A free-standing 2D crystal of monoclinic SnGeSe₄ (P2/m) (2 layers thick) was studied in PBE+D3(BJ) (remark: doubtful), where its vacuum work function equals 5.67 eV.

Within PBE, tellurium on the bismuth site (TeBi) in tetragonal Ga₂SbBi (I-42d) (sublattice concentration 1/8) (remark: doubtful) is found to have a substitution energy E_sub of -0.44 eV.

Within PBEsol, silver on the iridium site (AgIr) in tetragonal IrRh₂Sn (I4/mmm) (sublattice concentration 1/8) is found to have a substitution energy E_sub of -0.51 eV.

tetragonal K₂BrI (110) (P4/mmm) (14.8 Å thin film) was studied in PBE+rVV10L (remark: doubtful: it includes the strain energy of another functional's geometry), where its surface energy σ equals 0.20 J/m2.

Within r2SCAN+rVV10, trigonal WMoS₂Se₂ (P3m1) is found to have a calculated maximum bandgap in the neighbourhood of the Fermi energy of 0.726 eV and a calculated electronic gap between occupied and empty levels of 0.726 eV. Experimentally, WMoS2Se2 (alloy, P63/mmc) has an optical gap of 1.74 eV (nanostructure, UV-Vis absorbance).

tetragonal AgCuSn (001) (I4/mmm) (6.3 Å thin film) was studied in PET-OMat-S (machine-learned potential), where its surface energy σ equals 0.41 J/m2.

Within PBEsol, rutile magnesium fluoride (100) (11.7 Å thin film) is found to have an electron affinity χ of 3.21 eV.

monoclinic TiAl₄ (100) (C2/m) (10.9 Å thin film) was studied in PBEsol (remark: doubtful: it includes the strain energy of another functional's geometry), where its surface energy σ equals 1.54 J/m2.

Neutral interstitial sulfur (Sᵢ) in cubic NaLi₃S₂ (Fd-3m) (cell size N_atoms = 24) was studied in r2SCAN, where its maximum displacement of a host atom from its unrelaxed position equals 0.314 angstrom.

Within PBE+D3, beta-NaFeO2-type zinc germanium nitride (100) (8.3 Å thin film) is found to have an ionization potential of 5.28 eV.

Within LDA, a free-standing 2D crystal of monoclinic W₂SSe₃ (C2/m) (2 layers thick) is found to have an electron affinity χ of 4.24 eV.

Within PBEsol, a neutral nitrogen antisite on the phosphorus site (NP) (next to 1 Al and 3 In) in trigonal In₂AlNP₂ (P3m1) (cell size N_atoms = 24) is found to have an average outward relaxation of the first-neighbor shell around the defect of -0.280 angstrom and a maximum displacement of a host atom from its unrelaxed position of 0.451 angstrom.

chalcopyrite cadmium germanium arsenide (110) (8.6 Å thin film) was studied in PW91, where its electron affinity χ equals 4.30 eV.

A free-standing 2D crystal of monoclinic In₆Se₅S (Cm) (layer count 1) was studied in HSE06@PBE (remark: doubtful), where its electron affinity χ equals 4.17 eV.

Carbon on the germanium site (CGe) in orthorhombic Si₃Ge (Imm2) (sublattice concentration 1/8) was studied in r2SCAN, where its lattice parameter a equals 3.817 angstrom, its lattice constant b equals 12.60 angstrom, its c lattice constant equals 6.609 angstrom, its average nearest-neighbor distance at the 4-coordinate dopant site equals 2.047 angstrom and its volume change per atom equals -4.039 %.

Within rev-vdW-DF2, a free-standing 2D crystal of triclinic lead oxalate (P-1) (2 layers thick) (remark: doubtful) is found to have an average electron effective mass of 4.47 m_e.

Within PBEsol, a neutral selenium antisite on the palladium site (SePd) in trigonal palladium(II) selenide (P-3m1) (selenium-rich, 36 atoms/cell) is found to have a defect formation enthalpy ΔH_f of 0.88 eV.

trigonal Zn₂SSe (11-20) (P3m1) (9.9 Å thin film) was studied in LDA, where its electron affinity χ equals 3.66 eV.

FePt2Ni2 (R-3m) was studied in PBEsol, where its net spin moment equals 0.88 μB/atom.

Within PET-OMAD-S (machine-learned potential), rhombohedral cadmium tin phosphide (R3m) is found to have an average volume per atom of 25.3 Å³/atom.

Within r2SCAN+D3(BJ), a free-standing 2D crystal of monoclinic WMoS₂Te₂ (Cm) (2 layers thick) is found to have an electron affinity χ of 4.06 eV.

A neutral cadmium antisite on the tellurium site (CdTe) in orthorhombic Mg₂Cd₂Se₃Te (Pmm2) (cell size N_atoms = 32) was studied in r2SCAN, where its average outward relaxation of the first-neighbor shell around the defect equals -0.048 angstrom and its maximum displacement of a host atom from its unrelaxed position equals 0.843 angstrom.

Within PBE+D3(BJ), a free-standing 2D crystal of monoclinic NbSnS₄ (P2/m) (layer count 1) is found to have a cleaving energy of 0.42 J/m2.

A free-standing 2D crystal of monoclinic niobium oxide diiodide (C2) (3 layers thick) was studied in HSE06@PBE, where its electron affinity χ equals 3.81 eV.

Titanium on the niobium site (TiNb) in wolframite-type indium niobate (sublattice concentration 1/4) was studied in B3LYP, where its calculated electronic gap between occupied and empty levels equals 0.000 eV, its total spin moment per cell equals 1 μ_B and its largest on-site spin moment equals 0.182 μ_B.

rhombohedral Cd₃HgSTe₃ (R3m) was studied in LDA, where its average volume per atom equals 30.8 Å³/atom.

Within PBEsol, the (11-20) surface of SnSiGe2 (P3m1) (4.1 Å film, hydrogen-capped) is found to have a centre-to-centre vertical distance between the film's highest and lowest atoms other than hydrogen of 2.096 angstrom and a minimum interatomic distance excluding H atoms of 2.394 angstrom.

Within HSE06, the (0001) surface of beta-Si3N4 (P63/m) (7.3 Å film) is found to have a calculated minimum direct band gap of 3.129 eV. As measured, bulk Si3N4 (cubic spinel, Fd-3m) has a band gap of 4.8 eV (powder, soft X-ray absorption and emission spectroscopy).

Within rVV10, a sheet of CuCrBr4 (P2/m) (2 layers) is found to have an average nearest-neighbour interatomic distance of 2.564 angstrom, a vertical distance between the top and bottom atoms of 9.076 angstrom and an average interlayer distance d of 5.982 angstrom.

Within PBEsol, hexagonal FeRu₃ (0001) (P6₃/mmc) (6.2 Å thin film) (remark: doubtful) is found to have a D(E) averaged from about 0.2 eV below to about 0.2 eV above E_F of 1.134 states/eV per atom.

A neutral nitrogen interstitial defect (Nᵢ) in hexagonal tantalum arsenide (P-6m2) (arsenic-rich, 36 atoms/cell) was studied in PET-OMAD-S (machine-learned potential), where its defect formation enthalpy ΔH_f equals 0.01 eV.

orthorhombic InGaP₂ (Amm2) was studied in PBE, where its E_form equals -0.32 eV/atom.